Simulation summary

The (11-20) surface of La2Pt3NiIn2 (P3m1) (9.1 Å film) was studied in HISS, where its calculated bandgap energy equals 0.00 eV.
The (11-20) surface plane of rhombohedral Sn2Zn2LaMg2 (#166) (d_slab = 7.0 Å) was studied in HSE06, where its calculated bandgap energy equals 0.00 eV.
Within HSE06, the (010) surface plane of orthorhombic SnAgNi2 (#40) (d_slab = 9.6 Å) is found to have a calculated bandgap energy of 0.00 eV.
The (001) surface plane of tetragonal Sc4BBi2 (#139) (d_slab = 7.5 Å) was studied in HSE06, where its calculated bandgap energy equals 0.00 eV.
Within HSE06, the (100) surface plane of tetragonal InNa4Br5 (#87) (d_slab = 4.8 Å) is found to have a calculated bandgap energy of 2.79 eV.
orthorhombic Pd3V2 (#63) was studied in PBEsol, where its calculated bandgap energy equals 0.00 eV.
In experiments on bulk Nb2Sr2O7 (layered perovskite, Cmc21), the band gap is 4.0 eV. Within PBEsol, the (110) surface plane of monoclinic Nb2Sr2O7 (#12) (d_slab = 11.2 Å) is found to have a calculated bandgap energy of 3.99 eV.
Within HSE06, the (11-20) surface of BaNiSn2 (R-3m) (4.3 Å film) is found to have a calculated bandgap energy of 0.00 eV.
ZrRuIrAl (F-43m) was studied in LDA, where its calculated bandgap energy equals 0.00 eV.
The (110) surface plane of monoclinic AgMgCl3 (#11) (d_slab = 13.1 Å) was studied in HSE06, where its calculated bandgap energy equals 4.11 eV.
orthorhombic ZnAg5CuNi (#47) was studied in PBEsol, where its calculated bandgap energy equals 0.00 eV.
The (0001) surface plane of hexagonal Zn3Ta (#194) (d_slab = 6.7 Å) was studied in LDA, where its calculated bandgap energy equals 0.00 eV.
Within vdW-DF3-opt1, the (11-20) surface plane of rhombohedral Au3Sr (#166) (d_slab = 9.3 Å) is found to have a calculated bandgap energy of 0.00 eV.
Experimentally, AgP2BiSe6 (R-3) has a band gap of 1.6 eV (an indirect gap, at 20 K, by optical transmission, on a thin flake). Within LDA, a freestanding sheet of rhombohedral AgP2BiSe6 (#148) (2 monolayers) is found to have a calculated bandgap energy of 1.32 eV.
Within LDA, the (001) surface of IrNi (I41/amd) (7.5 Å film) is found to have a calculated bandgap energy of 0.00 eV.
trigonal PtNiAl3 (#156) was studied in HSE12, where its calculated bandgap energy equals 0.00 eV.
Within HSE06, monoclinic Ti2Cu2TlCsSe6 (#6) is found to have a calculated bandgap energy of 0.90 eV.
Within HSE06, the (110) surface of TiIrCoAl (P4mm) (6.4 Å film) is found to have a calculated bandgap energy of 0.00 eV.
orthorhombic Pt3W (#59) was studied in AM05, where its calculated bandgap energy equals 0.00 eV.
Within evGW@r2SCAN, tetragonal Al2LiNaSe4 (#82) is found to have a calculated bandgap energy of 5.04 eV.
monoclinic FeMnSi2 (#4) was studied in HSE06, where its calculated bandgap energy equals 0.00 eV.
Within r2SCAN, the (10-11) surface plane of rhombohedral Ga8ZnNi6 (#148) (d_slab = 11.1 Å) is found to have a calculated bandgap energy of 0.00 eV.
orthorhombic AlIn4P3Sb2 (#44) was studied in GW (G0W0@HSE06), where its calculated bandgap energy equals 1.06 eV.
tetragonal Mo4Nb (#87) was studied in HSE06, where its calculated bandgap energy equals 0.00 eV.